* GaRuSc₂ (P4/mmm), under 1.5 GPa pressure: MS-B86bl mean atomic volume 17.6 Å^3/atom
* Sn₂RbCsO₃ (R-3m): SevenNet-l3i5 (machine-learned potential) mean atomic volume 26.2 Å^3/atom
* InClBr₂ (P1): rVV10 mean atomic volume 30.2 Å^3/atom
* Ta3Cu (P4/mmm): PET-OMat-S (machine-learned potential) mean atomic volume 16.7 Å^3/atom
* β-gallium(III) selenide (Cc), +1.5% (010) biaxial strain: DFT (LDA) mean atomic volume 24.0 Å^3/atom [expt.: unstrained Ga2Se3 (Cc): volume = 24.56 Å³/atom (diffraction)]
* Pt₂YLa (Amm2), +0.8% (001) biaxial strain: DFT-HSE06 mean atomic volume 23.9 Å^3/atom
* SnTa₃ (Pm-3n): PET-OMat-S (machine-learned potential) mean atomic volume 18.8 Å^3/atom [expt.: volume = 18.36 Å³/atom (diffraction)]
* WVSi₂C₄ (P3m1): DFT-PBEsol mean atomic volume 11.0 Å^3/atom
* Pt3Au2 (R-3m): MACE-MPA-0 (machine-learned potential) mean atomic volume 16.5 Å^3/atom
* LiO (lithium peroxide) (P-6m2): MACE-MPA-0 (machine-learned potential) mean atomic volume 8.9 Å^3/atom [expt.: LiO (P63/mmc): volume = 8.47 Å³/atom (diffraction)]
* In₂SbAs (I-42d): PET-OMAD-S (machine-learned potential) mean atomic volume 31.3 Å^3/atom
* RbCsSbF₅ (Amm2): DFT-r2SCAN mean atomic volume 20.2 Å^3/atom
* SnPtS2Se2 (C2/m): rVV10 mean atomic volume 23.8 Å^3/atom
* CuAu₂Pt (Cmmm): HISS mean atomic volume 15.6 Å^3/atom
* cinnabar (mercury sulfide) (P3₂21), +1% (0001) biaxial strain: PET-OMAD-S+D3(BJ) (machine-learned potential) mean atomic volume 21.7 Å^3/atom [expt.: unstrained HgS (P3221): volume = 23.55 Å³/atom (diffraction)]
* IrErSi₃ (I4mm): SevenNet-0 (machine-learned potential) mean atomic volume 17.0 Å^3/atom
* PbSn₂Si (I-42d), uniaxial [110] strain of +1%: DFT-r2SCAN mean atomic volume 32.4 Å^3/atom
* BiLiH₆ (P312): DFT-HSE06 mean atomic volume 10.8 Å^3/atom
* SiSn (P63mc): GFN1-xTB (tight binding) mean atomic volume 27.6 Å^3/atom
* Ag₂Tl₂Rb₃CsTe₄ (Pm): r2SCAN+SOC mean atomic volume 39.0 Å^3/atom
* Ba2FeWO6 (Fm-3m): DFT-PBEsol mean atomic volume 13.0 Å^3/atom [expt.: volume = 13.46 Å³/atom (diffraction)]
* Zn₂BeS₃ (P3m1), under 1 GPa pressure: DFT-PBEsol mean atomic volume 17.3 Å^3/atom
* Li₂Ca (Fd-3m): HSE12s mean atomic volume 28.9 Å^3/atom [expt.: volume = 28.94 Å³/atom (diffraction)]
* CuZn2Al (Pmm2): DFT-PBEsol mean atomic volume 13.5 Å^3/atom
* Al₄P₂AsSb (Pmm2): DFT-PBEsol mean atomic volume 23.0 Å^3/atom
* Zn2ZrTiO6 (R3): PBE0+SOC mean atomic volume 10.9 Å^3/atom
* Zn2SiO4-III (Pnma): DFT-PBEsol mean atomic volume 12.4 Å^3/atom [expt.: Zn2SiO4 (R-3): volume = 12.42 Å³/atom (diffraction)]
* Co₂NbTaSi₂ (P-4m2), -1.5% (001) biaxial strain: DFT-r2SCAN mean atomic volume 14.3 Å^3/atom
* BeCN₂ (I-42d), under 6 GPa pressure: PET-OMat-S (machine-learned potential) mean atomic volume 9.0 Å^3/atom
* Mg3ZnO4 (P4/nmm): PET-OMAD-S (machine-learned potential) mean atomic volume 9.5 Å^3/atom
* Mg6TiO8 (Fm-3m), -0.75% uniaxial strain along [001]: DFT-PBEsol mean atomic volume 9.9 Å^3/atom
* Y₂LiO₃H (Immm): MACE-MPA-0 (machine-learned potential) mean atomic volume 10.7 Å^3/atom